Ga3AlAsP2Sb [Cm] by GFN1-xTB (tight binding) => V/N 23.7 A^3/atom
PbSi4Ge5 [Cm], neutral Ge vacancy (V_{Ge}) (site 4 of 5), 30 atoms per supercell by DFT-LDA => density of states N(E) averaged over approximately E_F ± 0.4 eV 0.215 states/eV per atom
cubic Na3SbSe4 by DFT (PBE) => birefringence n_∥ − n_⊥ relative to the optic axis 0.000
θ-Al2O3 [C2/m] by DFT (PBE) => computed band gap 4.66 eV [measured: band gap = 7.4 eV (θ)]
KBiS2 [R-3m], (11-20) surface, 10.4 Å film by HSE06 hybrid DFT => computed direct gap E_g,dir 1.803 eV [measured: bulk KBiS2 (alloy, Fm-3m): band gap = 1.23 eV (diffuse reflectance)]
NiCuAl2 [P4/mmm] by r2SCAN meta-GGA => density of states N(E) averaged over approximately E_F ± 0.2 eV 0.215 states/eV per atom
VS2 [P-3m1], two-dimensional structure, N = 3 layers by DFT-LDA => E_vac − E_F 5.73 eV
ThCr2Si2-type BaRh2As2 [I4/mmm] by r2SCAN meta-GGA => V/N 21.4 A^3/atom
SnSi2O6 [C2], O-site Cl (Cl_{O}) (site 2 of 3), site fraction 1/24 by DFT (PBEsol) => cell parameter a 9.154 Å, unit cell dimension b 4.991 Å, unit-cell edge length c 5.728 Å, average bond length at the dopant site (2 nearest neighbors) 2.249 Å, relative change in volume per atom 2.326 %
Sc5AlN6 [P2/m], N-site O (O_{N}) (site 2 of 4), site fraction 1/12 by DFT (PBEsol) => substitutional energy -2.93 eV
(010)-oriented Co3NiCu surface [Imm2], slab thickness = 5.3 Å by DFT (PBE) => surface energy σ 2.21 J/m²
TaMoC2 [P-6m2], neutral H interstitial defect (H_{i}), 36-atom supercell, elemental reference states by optB88-vdW (remark: doubtful: it includes the strain energy of another functional's geometry) => defect formation energy -0.20 eV
normal spinel Mg2SnO4 [Fd-3m] by DFT (PBE) => shear modulus (VRH average) 66.92 GPa, modulus of elasticity (Hill average) 173.2 GPa, elastic stiffness coefficient c11 192.7 GPa, elastic stiffness coefficient c12 113.5 GPa, elastic stiffness coefficient c44 95.11 GPa, Poisson's ratio (Hill) 0.294
(10-10)-oriented InGa5N6 surface [P31m], slab thickness = 4.9 Å by HSE06@PBE => computed direct gap E_g,dir 2.336 eV
PdNi2 [P-3m1], neutral O interstitial defect (O_{i}), supercell of 27 atoms, under palladium-rich conditions by DFT (PBE) => defect formation energy 0.14 eV
Li2CuMoWO8 [P1] by DFT (PBE) => mass density 5.492 g/cm^3, avg. NN distance r_NN 1.869 Å, cell parameter a 5.104 Å, unit cell dimension b 5.487 Å, unit-cell edge length c 6.002 Å, mean W–neighbor distance (5 nearest neighbors) 1.896 Å